Relaxed structures from a DFT study of Cd on Zr's site in ZrSiO4 (I41/amd)

They can include metastable forms and reference structures, such as a clean host or a free molecule. Learned potentials proposed many of the starting structures, and made any amorphous part.

A periodic cell (CdO64Si16Zr15, charge -2), relaxed in r2SCAN with forces of up to 0.16 eV/Å left:
96
Lattice="6.6226 -6.6226 5.988 6.6226 6.6226 5.988 -6.6226 -6.6226 5.988" pbc="T T T"
O -1.227 -1.657 2.682
O 1.228 -1.656 2.683
Si 0 -1.657 3.742
Zr 3.317 1.661 3.743
O 3.306 -2.874 4.157
O 3.306 -0.439 4.158
O 0 -2.885 4.801
O 0.001 -0.43 4.801
Zr 0.001 -4.97 5.24
Si 3.283 -1.657 5.242
O -4.519 -4.974 5.657
O -2.088 -4.963 5.671
O 2.089 -4.964 5.67
O 4.521 -4.973 5.655
O 2.088 1.65 5.67
O 4.521 1.661 5.657
O 2.029 -1.657 6.274
O 4.434 -1.656 6.351
Si -3.313 -4.967 6.737
Si 3.314 -4.966 6.735
Zr -0.001 -1.653 6.742
Cd 6.623 -1.658 6.735
Si 3.312 1.653 6.736
Zr 6.623 4.966 6.731
O 6.625 -3.846 7.122
O 6.622 0.534 7.12
O 0.001 -6.181 7.175
O 6.623 -6.25 7.197
O 0.001 -3.75 7.151
O 6.623 2.936 7.199
O -3.315 -6.191 7.802
O 3.316 -6.19 7.801
O -3.305 -3.759 7.816
O 3.305 -3.76 7.816
O 3.305 0.445 7.815
O 3.316 2.877 7.801
Zr -3.31 -8.281 8.225
Zr 3.311 -8.28 8.23
Si 0 -4.956 8.239
Si 6.624 -4.997 8.231
Zr 3.353 -1.657 8.218
Si 6.623 1.683 8.232
O -1.226 -8.278 8.617
O 1.227 -8.278 8.616
O -1.223 -1.657 8.658
O 1.223 -1.657 8.658
O 5.323 -1.657 8.823
O 7.923 -1.656 8.825
O 5.405 -4.975 9.314
O 7.842 -4.975 9.315
O -1.233 -4.93 9.286
O 1.234 -4.929 9.286
O 5.402 1.66 9.313
O 7.842 1.66 9.314
Si 0.001 -8.279 9.703
Zr 3.309 -4.961 9.733
Si 0 -1.657 9.729
Zr 3.304 1.65 9.73
Zr 9.94 1.649 9.728
Si 6.623 -1.657 9.757
O 3.318 -9.498 10.146
O 3.318 -7.06 10.146
O 3.273 -2.888 10.172
O 9.972 -2.889 10.172
O 3.274 -0.424 10.173
O 9.972 -0.424 10.173
O 0 -9.579 10.636
O 0.001 -6.978 10.636
O 0 -2.879 10.802
O 6.623 -2.884 10.843
O 0 -0.434 10.802
O 6.622 -0.43 10.844
Zr 0.002 -11.548 11.241
Si 3.34 -8.279 11.229
Zr 0 -5.008 11.239
Zr 6.621 -4.968 11.233
Si 3.301 -1.657 11.222
Si 9.945 -1.657 11.221
O 2.101 -4.961 11.644
O 4.535 -4.972 11.659
O 2.19 -8.28 12.338
O 4.594 -8.28 12.261
O 2.093 -1.656 12.307
O 4.527 -1.656 12.284
O 8.72 -1.656 12.285
O 11.152 -1.657 12.308
Si 3.31 -4.969 12.723
Zr 6.622 -1.658 12.722
O 6.624 -6.186 13.14
O 6.624 -3.752 13.164
O 3.317 -6.177 13.803
O 3.306 -3.746 13.789
Zr 3.27 -8.278 14.205
Si 6.623 -4.979 14.226
O 5.391 -5.006 15.276
O 7.855 -5.005 15.276

A periodic cell (CdO64Si16Zr15), relaxed in r2SCAN with forces of up to 0.25 eV/Å left:
96
Lattice="6.6226 -6.6226 5.988 6.6226 6.6226 5.988 -6.6226 -6.6226 5.988" pbc="T T T"
O -1.197 -1.718 2.647
O 1.241 -1.675 2.727
Si -0.017 -1.679 3.752
Zr 3.308 1.641 3.763
O 3.315 -2.856 4.162
O 3.257 -0.431 4.169
O -0.093 -2.883 4.842
O -0.102 -0.461 4.825
Zr -0.01 -4.985 5.237
Si 3.221 -1.647 5.25
O -4.52 -4.958 5.662
O -2.091 -4.945 5.676
O 2.079 -4.896 5.656
O 4.52 -4.949 5.653
O 4.536 1.629 5.661
O 2.092 1.654 5.681
O 1.955 -1.677 6.266
O 4.367 -1.593 6.36
Si -3.315 -4.94 6.747
Si 3.304 -4.93 6.722
Zr -0.047 -1.669 6.73
Si 3.322 1.645 6.743
Zr 6.667 4.954 6.758
Cd 6.453 -1.755 6.865
O 6.683 -3.883 7.128
O 6.607 0.503 7.073
O 6.62 -6.273 7.212
O 0.055 -6.191 7.163
O -0.076 -3.752 7.195
O 6.644 2.897 7.175
O -3.294 -6.165 7.82
O 3.295 -6.17 7.755
O -3.35 -3.722 7.83
O 3.31 -3.727 7.816
O 3.279 0.445 7.833
O 3.356 2.875 7.796
Zr 3.374 -8.269 8.158
Si 0.01 -4.986 8.249
Si 6.641 -5.022 8.247
Si 6.615 1.639 8.219
Zr -3.29 -8.261 8.262
Zr 3.318 -1.631 8.253
O 1.286 -8.429 8.555
O 1.213 -1.667 8.643
O -1.152 -8.132 8.746
O -1.218 -1.655 8.665
O 7.92 -1.671 8.752
O 5.316 -1.661 8.866
O 7.847 -5.022 9.342
O 1.24 -4.929 9.302
O 5.418 -4.944 9.315
O 5.397 1.627 9.303
O 7.83 1.652 9.305
O -1.18 -5.087 9.361
Si 0.128 -8.45 9.671
Zr 3.336 -4.907 9.709
Si 0.019 -1.661 9.731
Zr 3.298 1.655 9.734
Zr 9.93 1.682 9.732
Si 6.645 -1.666 9.762
O 3.471 -7.004 10.003
O 3.259 -9.469 10.127
O 3.28 -2.86 10.195
O 10.015 -2.883 10.188
O 3.274 -0.412 10.198
O 9.985 -0.422 10.187
O -0.044 -9.626 10.695
O 0.696 -7.171 10.714
O 0.011 -2.884 10.804
O 6.675 -2.889 10.845
O 0.026 -0.461 10.816
O 6.674 -0.44 10.837
Si 3.244 -8.17 11.063
Zr 6.615 -4.975 11.243
Si 9.981 -1.651 11.239
Zr -0.002 -11.618 11.257
Zr 0.033 -4.918 11.272
Si 3.331 -1.637 11.258
O 2.115 -4.936 11.642
O 1.686 -7.795 11.675
O 4.536 -4.98 11.664
O 2.125 -1.65 12.349
O 8.751 -1.656 12.275
O 11.198 -1.652 12.298
O 4.56 -1.642 12.327
O 4.181 -8.256 12.356
Si 3.317 -4.963 12.735
Zr 6.657 -1.665 12.707
O 6.602 -6.211 13.138
O 6.579 -3.762 13.179
O 3.245 -6.19 13.804
O 3.345 -3.741 13.809
Si 6.605 -5.003 14.23
Zr 3.316 -8.259 14.352
O 5.378 -5.054 15.284
O 7.839 -5.006 15.282

A periodic cell (CdO64Si16Zr15, charge +2, atomic moments summing to 1.8 μB), relaxed in r2SCAN with forces of up to 0.35 eV/Å left:
96
Lattice="6.6226 -6.6226 5.988 6.6226 6.6226 5.988 -6.6226 -6.6226 5.988" pbc="T T T"
O -1.237 -1.509 2.621
O 1.231 -1.527 2.622
Si -0.003 -1.603 3.652
Zr 3.294 1.648 3.754
O -0.012 -3.183 4.111
O 3.286 -2.879 4.165
O 3.303 -0.438 4.18
O -0.003 -0.597 4.891
Si 3.255 -1.667 5.246
Zr 0.002 -5.123 5.326
O -4.515 -4.982 5.664
O -2.072 -4.961 5.689
O 2.078 -4.968 5.691
O 4.522 -4.974 5.679
O 4.589 1.624 5.691
O 2.12 1.66 5.68
O 2.001 -1.738 6.277
O 4.418 -1.578 6.367
Si -3.309 -4.963 6.744
Zr 6.624 5.05 6.723
Si 3.309 -4.965 6.755
Zr 0.007 -1.581 6.838
Si 3.343 1.644 6.751
Cd 6.503 -1.884 6.948
O 0.008 -3.712 7.061
O -0.007 -6.171 7.234
O 6.612 -6.23 7.175
O 6.681 -3.917 7.189
O 6.614 2.884 7.243
O -3.279 -6.174 7.826
O 3.281 -6.18 7.834
O -3.354 -3.737 7.812
O 3.336 -3.746 7.829
O 3.254 0.426 7.817
O 3.371 2.872 7.81
Zr -3.315 -8.273 8.234
Zr 3.316 -8.278 8.22
Si -0.007 -4.874 8.208
Si 6.628 -5.064 8.293
Zr 3.31 -1.652 8.257
O -1.222 -8.27 8.671
O 1.233 -8.294 8.684
O -1.229 -1.599 8.682
O 1.209 -1.604 8.68
Si 6.618 2.32 8.741
O 7.865 -1.632 8.789
O 5.317 -1.653 8.863
O -1.227 -4.782 9.277
O 1.198 -4.832 9.298
O 5.38 1.467 9.282
O 7.872 1.49 9.282
O 7.836 -5.072 9.37
O 5.41 -5.04 9.359
Si 0 -8.39 9.7
Zr 3.321 -4.959 9.741
Si -0.009 -1.536 9.735
Zr 3.307 1.633 9.738
Zr 9.938 1.643 9.749
Si 6.612 -1.682 9.805
O 3.38 -9.506 10.131
O 3.285 -7.057 10.198
O 3.281 -2.889 10.177
O 9.937 -2.892 10.171
O 3.283 -0.437 10.179
O 9.927 -0.443 10.169
O -0.107 -6.875 10.558
O -0.019 -9.498 10.803
O -0.001 -2.738 10.826
O -0.001 -0.353 10.816
O 6.642 -2.922 10.851
O 6.635 -0.498 10.922
Zr -0.028 -4.702 11.139
Si 3.391 -8.309 11.223
Si 3.312 -1.664 11.238
Si 9.923 -1.668 11.235
Zr 0.004 -11.547 11.262
Zr 6.628 -4.978 11.262
O 4.519 -4.963 11.668
O 2.06 -4.9 11.658
O 0.36 -6.722 11.864
O 4.629 -8.355 12.268
O 2.199 -8.335 12.33
O 2.093 -1.658 12.307
O 4.534 -1.667 12.311
O 8.712 -1.668 12.321
O 11.153 -1.658 12.289
Si 3.292 -4.961 12.735
Zr 6.624 -1.687 12.764
O 6.629 -6.152 13.171
O 6.616 -3.74 13.175
O 3.323 -6.209 13.768
O 3.281 -3.751 13.815
Zr 3.292 -8.274 14.241
Si 6.62 -4.94 14.258
O 5.39 -4.957 15.303
O 7.845 -4.932 15.309

A periodic cell (CdO64Si16Zr15, charge -1, atomic moments summing to 0.9 μB), relaxed in r2SCAN with forces of up to 0.16 eV/Å left:
96
Lattice="6.6226 -6.6226 5.988 6.6226 6.6226 5.988 -6.6226 -6.6226 5.988" pbc="T T T"
O -1.227 -1.658 2.681
O 1.227 -1.657 2.682
Si 0 -1.658 3.741
Zr 3.316 1.659 3.742
O 3.305 -2.875 4.158
O 3.305 -0.438 4.158
O 0 -2.884 4.803
O 0 -0.431 4.802
Zr 0 -4.97 5.242
Si 3.282 -1.656 5.24
O -4.522 -4.975 5.659
O -2.088 -4.964 5.67
O 2.089 -4.964 5.67
O 4.523 -4.974 5.658
O 2.088 1.651 5.669
O 4.523 1.662 5.659
O 2.031 -1.657 6.275
O 4.435 -1.654 6.35
Si -3.311 -4.968 6.736
Si 3.312 -4.967 6.735
Zr 0 -1.654 6.746
Cd 6.622 -1.659 6.736
Si 3.311 1.654 6.736
Zr 6.623 4.966 6.726
O 6.625 -3.845 7.122
O 6.623 0.532 7.122
O 0.001 -6.184 7.177
O 6.623 -6.248 7.196
O 0 -3.75 7.152
O 6.623 2.932 7.197
O -3.315 -6.191 7.803
O 3.315 -6.191 7.802
O -3.305 -3.757 7.814
O 3.305 -3.757 7.814
O 3.304 0.443 7.812
O 3.315 2.877 7.802
Zr -3.311 -8.281 8.223
Zr 3.311 -8.28 8.227
Si 0.001 -4.957 8.238
Si 6.623 -4.998 8.233
Zr 3.34 -1.656 8.221
Si 6.623 1.684 8.235
O -1.226 -8.278 8.621
O 1.227 -8.278 8.619
O -1.223 -1.657 8.659
O 1.223 -1.657 8.659
O 5.322 -1.659 8.823
O 7.925 -1.659 8.824
O 5.404 -4.975 9.313
O 7.842 -4.976 9.314
O -1.233 -4.931 9.287
O 1.234 -4.929 9.288
O 5.401 1.66 9.312
O 7.843 1.66 9.313
Si 0.001 -8.279 9.703
Zr 3.309 -4.963 9.731
Si 0 -1.656 9.73
Zr 3.305 1.651 9.73
Zr 9.939 1.65 9.73
Si 6.623 -1.656 9.758
O 3.318 -9.499 10.147
O 3.318 -7.059 10.147
O 3.275 -2.888 10.171
O 9.971 -2.888 10.171
O 3.274 -0.424 10.172
O 9.973 -0.424 10.171
O -0.001 -9.579 10.636
O 0 -6.976 10.636
O -0.001 -2.879 10.801
O 6.623 -2.885 10.838
O 0 -0.434 10.801
O 6.623 -0.43 10.841
Zr 0.001 -11.561 11.238
Si 3.342 -8.279 11.226
Zr 0.001 -4.995 11.237
Zr 6.621 -4.969 11.236
Si 3.302 -1.656 11.223
Si 9.944 -1.656 11.222
O 2.1 -4.961 11.647
O 4.535 -4.971 11.657
O 2.188 -8.278 12.337
O 4.591 -8.28 12.263
O 2.093 -1.657 12.306
O 4.529 -1.656 12.283
O 8.717 -1.657 12.283
O 11.152 -1.657 12.307
Si 3.312 -4.967 12.724
Zr 6.622 -1.657 12.723
O 6.623 -6.186 13.141
O 6.624 -3.75 13.165
O 3.318 -6.179 13.8
O 3.307 -3.745 13.791
Zr 3.284 -8.277 14.208
Si 6.624 -4.977 14.225
O 5.391 -5.004 15.276
O 7.855 -5.005 15.277

A periodic cell (CdO64Si16Zr15, charge +1, atomic moments summing to 0.9 μB), relaxed in r2SCAN with forces of up to 0.41 eV/Å left:
96
Lattice="6.6226 -6.6226 5.988 6.6226 6.6226 5.988 -6.6226 -6.6226 5.988" pbc="T T T"
O -1.233 -1.513 2.622
O 1.228 -1.528 2.621
Si -0.002 -1.602 3.656
Zr 3.298 1.652 3.752
O -0.009 -3.183 4.113
O 3.275 -2.877 4.157
O 3.31 -0.438 4.177
O 0.001 -0.587 4.885
Zr 0 -5.126 5.324
Si 3.258 -1.667 5.25
O -4.514 -4.972 5.669
O -2.073 -4.96 5.692
O 2.075 -4.969 5.691
O 4.519 -4.966 5.68
O 4.587 1.63 5.692
O 2.118 1.659 5.68
O 1.986 -1.734 6.262
O 4.41 -1.624 6.368
Zr 6.622 5.048 6.717
Si -3.309 -4.96 6.751
Si 3.307 -4.962 6.755
Zr 0.001 -1.581 6.84
Si 3.342 1.646 6.753
Cd 6.55 -1.88 6.943
O 0.011 -3.716 7.058
O -0.009 -6.172 7.234
O 6.622 -6.24 7.176
O 6.648 -3.925 7.185
O 6.614 2.881 7.245
O -3.283 -6.181 7.823
O 3.283 -6.184 7.829
O -3.343 -3.755 7.837
O 3.325 -3.756 7.84
O 3.256 0.432 7.821
O 3.366 2.876 7.811
Zr -3.318 -8.275 8.237
Zr 3.316 -8.277 8.229
Si -0.006 -4.873 8.206
Zr 3.338 -1.653 8.247
Si 6.625 -5.065 8.288
O -1.222 -8.275 8.666
O 1.23 -8.284 8.681
O -1.229 -1.598 8.678
O 1.215 -1.604 8.679
Si 6.619 2.321 8.744
O 7.894 -1.638 8.823
O 5.323 -1.652 8.855
O -1.224 -4.783 9.275
O 1.198 -4.835 9.296
O 5.377 1.472 9.284
O 7.871 1.487 9.282
O 5.411 -5.052 9.361
O 7.834 -5.066 9.367
Si -0.002 -8.383 9.699
Zr 3.319 -4.964 9.741
Si -0.007 -1.533 9.729
Zr 3.301 1.633 9.742
Zr 9.942 1.636 9.75
Si 6.621 -1.682 9.792
O 3.373 -9.501 10.13
O 3.292 -7.058 10.191
O 3.283 -2.893 10.182
O 9.951 -2.896 10.185
O 3.279 -0.432 10.187
O 9.954 -0.433 10.181
O -0.133 -6.868 10.545
O -0.012 -9.501 10.791
O -0.001 -2.735 10.823
O 0 -0.35 10.813
O 6.632 -2.921 10.855
O 6.624 -0.498 10.922
Zr -0.03 -4.699 11.127
Si 3.378 -8.307 11.235
Si 3.31 -1.663 11.236
Si 9.931 -1.662 11.235
Zr 0.004 -11.543 11.271
Zr 6.627 -4.976 11.26
O 4.519 -4.963 11.669
O 2.06 -4.9 11.657
O 0.324 -6.699 11.857
O 4.643 -8.36 12.251
O 2.204 -8.329 12.34
O 2.091 -1.662 12.308
O 4.53 -1.667 12.313
O 8.714 -1.662 12.318
O 11.156 -1.661 12.299
Si 3.29 -4.963 12.735
Zr 6.623 -1.688 12.758
O 6.629 -6.147 13.169
O 6.62 -3.738 13.177
O 3.327 -6.203 13.773
O 3.278 -3.75 13.811
Zr 3.262 -8.284 14.231
Si 6.621 -4.939 14.26
O 5.39 -4.952 15.302
O 7.846 -4.931 15.309

A periodic cell (CdO168Si42Zr41, charge -2), relaxed in r2SCAN with forces of up to 0.10 eV/Å left:
252
Lattice="-13.2452 0 5.988 -6.6226 -13.2452 0 3.3113 3.3113 14.9701" pbc="T T T"
O -4.424 -8.278 0.365
Si -3.308 -4.963 0.749
O -6.623 -10.478 1.132
O -6.622 -12.888 1.219
O -9.928 -12.816 1.817
O -3.292 -6.168 1.835
O -3.315 -3.739 1.819
Si -6.623 -11.627 2.244
Si -6.624 -4.93 2.244
Zr -3.311 -1.655 2.249
O -1.225 -1.681 2.679
O -5.397 -1.628 2.678
O -7.924 -8.278 2.835
O -5.317 -8.279 2.836
O -12.03 -11.601 3.317
O -7.839 -11.606 3.332
O -7.841 -4.949 3.332
O -5.406 -4.95 3.331
Zr -9.933 -11.581 3.742
Zr -9.934 -4.975 3.742
Zr -3.314 -4.973 3.742
Si -6.621 -1.644 3.743
Si -6.621 -8.278 3.764
O -9.976 -9.514 4.193
O -9.976 -7.042 4.194
O -3.265 -7.041 4.196
O -9.933 -2.877 4.165
O -3.314 -2.876 4.172
O -3.306 -0.434 4.171
O -13.214 -9.5 4.808
O -13.214 -7.052 4.809
O -6.62 -2.865 4.815
O -6.623 -0.43 4.823
O -0.002 -0.446 4.815
O -6.62 -9.5 4.86
O -6.621 -7.056 4.859
Zr -13.243 -11.583 5.239
Zr -6.623 -11.583 5.24
Si -9.941 -8.278 5.239
Zr -13.243 -4.968 5.237
Zr -6.625 -4.972 5.238
Si -9.932 -1.66 5.239
Si -3.311 -1.655 5.239
O -17.758 -11.609 5.651
O -15.326 -11.588 5.67
O -11.157 -11.603 5.67
O -8.713 -11.589 5.671
O -11.157 -4.952 5.671
O -8.716 -4.964 5.671
O -4.532 -4.964 5.671
O -2.088 -4.954 5.673
O -15.259 -8.278 6.267
O -11.147 -8.279 6.332
O -8.719 -8.279 6.314
O -4.52 -8.279 6.316
O -11.149 -1.669 6.314
O -8.713 -1.659 6.312
O -4.53 -1.654 6.313
O -2.091 -1.657 6.314
Si -16.552 -11.593 6.736
Si -9.935 -11.591 6.737
Zr -13.239 -8.278 6.744
Zr -6.623 -8.279 6.737
Si -9.936 -4.964 6.739
Si -3.312 -4.964 6.739
Zr -13.246 -1.664 6.729
Zr -6.624 -1.654 6.732
O -13.234 -10.374 7.163
O -6.624 -10.373 7.176
O -13.236 -6.188 7.165
O -6.629 -6.185 7.173
O -13.246 -3.754 7.16
O -6.629 -3.743 7.16
O -6.623 0.432 7.166
O 0 0.432 7.164
O -16.537 -10.389 7.823
O -9.934 -10.374 7.812
O -9.936 -6.184 7.813
O -3.311 -6.187 7.807
O -9.931 -3.748 7.816
O -3.315 -3.742 7.808
O -9.934 0.426 7.804
O -3.31 0.435 7.808
Si -13.244 -11.592 8.235
Zr -16.596 -8.278 8.218
Zr -9.938 -8.279 8.23
Zr -3.311 -8.28 8.233
Si -13.244 -4.968 8.234
Si -6.628 -4.961 8.234
Zr -9.938 -1.655 8.235
Zr -3.312 -1.655 8.238
Si 0 1.65 8.237
O -14.464 -8.281 8.652
O -12.021 -8.281 8.676
O -7.848 -8.278 8.659
O -5.404 -8.282 8.661
O -12.019 -1.682 8.668
O -7.845 -1.658 8.655
O -5.406 -1.653 8.656
O -1.218 -1.653 8.656
O -18.65 -11.607 9.319
O -14.459 -11.597 9.309
O -12.024 -11.59 9.306
O -14.46 -4.96 9.311
O -12.024 -4.968 9.306
O -7.847 -4.961 9.308
O -5.405 -4.96 9.296
O -1.221 1.646 9.308
O 1.22 1.652 9.309
Zr -16.558 -11.582 9.731
Si -13.257 -8.281 9.73
Si -6.627 -8.282 9.729
Zr -9.934 -4.966 9.736
Zr -3.311 -4.966 9.732
Si -13.246 -1.665 9.73
Si -6.626 -1.653 9.728
Si 0.002 -1.653 9.728
Zr -3.312 1.654 9.731
O -3.314 -0.431 10.141
O -16.511 -9.515 10.184
O -9.93 -9.5 10.156
O -9.932 -7.059 10.156
O -3.313 -7.069 10.152
O -9.93 -2.876 10.16
O -3.312 -2.863 10.152
O -9.93 -0.436 10.153
O -13.25 -9.5 10.806
O -6.637 -9.505 10.795
O -13.252 -7.061 10.805
O -6.626 -7.06 10.796
O -13.244 -2.88 10.81
O -6.626 -2.873 10.797
O -6.633 -0.432 10.796
O 0.012 -0.431 10.796
Si -16.544 -8.278 11.229
Si -9.932 -8.28 11.227
Si -3.311 -8.29 11.227
Zr -13.248 -4.968 11.225
Zr -6.617 -4.965 11.229
Si -9.931 -1.652 11.228
Si -3.312 -1.643 11.228
Zr -6.626 1.652 11.228
Zr 0 1.653 11.232
O -11.161 -4.968 11.646
O -4.533 -4.967 11.609
O -2.089 -4.967 11.607
O -2.095 1.65 11.65
O -17.776 -11.596 11.658
O -15.333 -11.602 11.659
O -8.725 -4.967 11.653
O -4.532 1.653 11.651
O 2.094 1.664 11.651
O -15.33 -8.278 12.315
O -11.156 -8.281 12.293
O -8.715 -8.277 12.299
O -4.549 -8.324 12.272
O -8.714 -1.652 12.302
O -11.154 -1.649 12.296
O -4.548 -1.61 12.274
O -2.075 -1.609 12.273
Zr -13.244 -8.28 12.725
Zr -6.616 -8.276 12.724
Si -9.946 -4.967 12.725
Si -3.31 -4.967 12.703
Zr -13.243 -1.654 12.72
Zr -6.615 -1.657 12.725
Zr -0.007 -1.659 12.725
Si -9.933 1.65 12.725
Si -3.313 1.646 12.728
O -13.246 -10.369 13.15
O -6.633 -10.373 13.145
O -13.242 -6.186 13.146
O -6.64 -6.184 13.135
O -13.24 -3.746 13.147
O -6.64 -3.749 13.135
O -6.632 0.441 13.147
O 0.009 0.44 13.146
O -3.311 -6.271 13.632
O -3.311 -3.663 13.632
O -16.555 -10.374 13.795
O -9.936 -10.364 13.784
O -9.963 -6.192 13.788
O -9.963 -3.741 13.787
O -9.936 0.433 13.8
O -3.313 0.438 13.805
Zr -9.934 -8.276 14.219
Zr -3.311 -8.237 14.236
Si -13.245 -4.966 14.219
Si -6.66 -4.966 14.223
Zr -9.934 -1.659 14.222
Zr -3.311 -1.696 14.236
Si -6.625 1.657 14.222
Si -0.001 1.656 14.221
O -14.462 -8.281 14.649
O -12.027 -8.279 14.641
O -7.852 -8.275 14.65
O -5.422 -8.297 14.631
O -12.027 -1.652 14.641
O -5.422 -1.635 14.632
O -1.201 -1.635 14.633
O -7.852 -1.656 14.651
O -7.922 -4.965 15.245
O -14.47 -4.966 15.278
O -12.033 -4.967 15.296
O -5.51 -4.966 15.333
O 1.217 1.648 15.293
O -7.846 1.657 15.293
O -5.408 1.665 15.294
O -1.219 1.665 15.293
Si -13.242 -8.28 15.719
Si -6.626 -8.281 15.718
Zr -9.942 -4.965 15.729
Cd -3.311 -4.967 15.719
Si -6.626 -1.65 15.719
Zr -9.933 1.655 15.718
Zr -3.312 1.664 15.711
O -16.556 -9.504 16.128
O -9.939 -9.49 16.138
O -9.946 -7.059 16.143
O -9.945 -2.867 16.141
O -3.311 -2.767 16.103
O -9.939 -0.432 16.145
O -3.312 -0.358 16.188
O -13.234 -9.502 16.786
O -13.242 -7.059 16.786
O -6.642 -7.075 16.803
O -13.245 -2.873 16.784
O -6.641 -2.855 16.804
O -6.621 -0.424 16.786
Si -9.938 -8.277 17.216
Zr -13.249 -4.966 17.216
Zr -6.581 -4.966 17.199
Si -9.938 -1.651 17.217
Zr -6.618 1.658 17.219
O -8.709 -4.964 17.625
O -8.714 1.661 17.639
O -4.534 1.681 17.648
O -11.148 -4.964 17.651
O -15.321 -8.323 18.261
O -11.155 -8.277 18.291
O -11.156 -1.655 18.289
O -8.718 -1.642 18.287
Zr -13.252 -8.277 18.714
Si -9.912 -4.964 18.71
Si -9.932 1.666 18.716
O -13.231 -6.185 19.125
O -13.232 -3.749 19.125
O -6.617 2.871 19.139
O -9.935 0.433 19.775
O -9.932 2.875 19.793
Si -13.209 -4.967 20.212
O -12.016 -1.658 20.639
